HfS3 (space group P21/m), Al substituting for Hf, 1 in 8 by DFT (LDA) => calculated maximum gap around the Fermi energy 0.594 eV, calculated highest occupied to lowest unoccupied eigenvalue gap 0.000 eV [lab value: undoped HfS3 (monoclinic P2_1/m, P21/m): band gap = 2.45 eV (single crystal, UV-VIS absorption)]
Mn4WTi5 (space group P4/mmm, no. 123), neutral antisite manganese on the tungsten sublattice, 40-atom supercell by DFT (r2SCAN) => spin polarization ratio near the Fermi energy -55.26 %, largest on-site spin moment 3.205 μ_B
Ir4YB4 (space group P4_2/n, no. 86), carbon replacing boron, 1/16 substitution by DFT (r2SCAN) => lattice parameter a 7.625 Å, lattice parameter c 3.937 Å, average distance from the dopant site to its nearest neighbor 1.808 Å, relative change in volume per atom -0.094 %
Zr4CSb2As (space group P-3m1, no. 164), (11-20) slab, 9.0 Å thick by DFT (PBEsol) => vacuum work function 4.0 eV